crystal, space group, system, expt., method, resistivity at 300 K [μΩ cm]
Hf2AlSi2, Immm, -, -, PBEsol, 22.0
Al6PdY2, No. 164, -, -, PBEsol, 30.8
ordered W0.5Mo0.5Si0.5Ge1.5, No. 8, -, -, r2SCAN, 21.8
CuLaP, No. 109, -, -, PBEsol, 63.8
W4ZnGeC2, P-6m2, -, -, PBEsol, 32.9
GaYLaSi, No. 38, -, -, r2SCAN, 68.5
RuIr, No. 59, -, -, PBEsol, 6.8
PtLa, No. 194, -, -, PBEsol, 16.5
NbTi3C2N2, No. 65, -, -, r2SCAN, 23.3
InRu2Ti, No. 225, -, -, PBEsol, 36.4
Sn2Al3ZnCa3, No. 189, -, -, PBEsol, 40.1
ordered TaSi0.5Ge1.5, No. 8, -, "TaSi0.5Ge1.5 (alloy, P6222): resistivity 46 μΩ cm (298 K)", r2SCAN, 10.8
bcc K, -, (001) in-plane biaxial strain of -1%, unstrained K (Im-3m): resistivity 7.2 μΩ cm (293 K), PBEsol, 5.8
MoN, No. 194, -, -, PBEsol, 14.9
Au4HfSc, No. 123, -, -, PBEsol, 16.8
Al4RhNi2Co, No. 47, -, -, PBEsol, 10.6
ordered Ti1.5Hf0.5CN, No. 65, keeping the Ti3NbC2N2 lattice, -, r2SCAN, 17.5
Al2Pd, No. 189, -, -, PBEsol, 23.7
Mo2BP, P63/mmc, -, -, r2SCAN, 38.1
SnZnHf4C2, No. 187, -, -, PBEsol, 24.7
NbTaN, No. 164, -, -, r2SCAN, 18.9
CaCu2GaGe, I4mm, -, -, r2SCAN, 16.8
Al3Mo2, No. 12, -, -, r2SCAN, 59.4
delafossite CoPdO2, -, -, "resistivity 3.65 μΩ cm (in the basal plane, 300 K, four top contacts)", PBEsol, 4.4
Al4Ga3Sr, No. 123, -, -, r2SCAN, 18.3
Cu3Pt2Y, No. 44, -, -, PBEsol, 16.3
Al2Ag4La, No. 139, -, -, PBEsol, 21.0
Hf2YB6, No. 191, -, -, PBEsol, 6.9
CuAgAu2, No. 65, -, -, PBEsol, 3.1
Ru2Ti2CN, No. 44, -, -, PBEsol, 73.1
AlTiW2, No. 131, -, -, r2SCAN, 78.8
AuSrSi, No. 187, -, -, r2SCAN, 22.3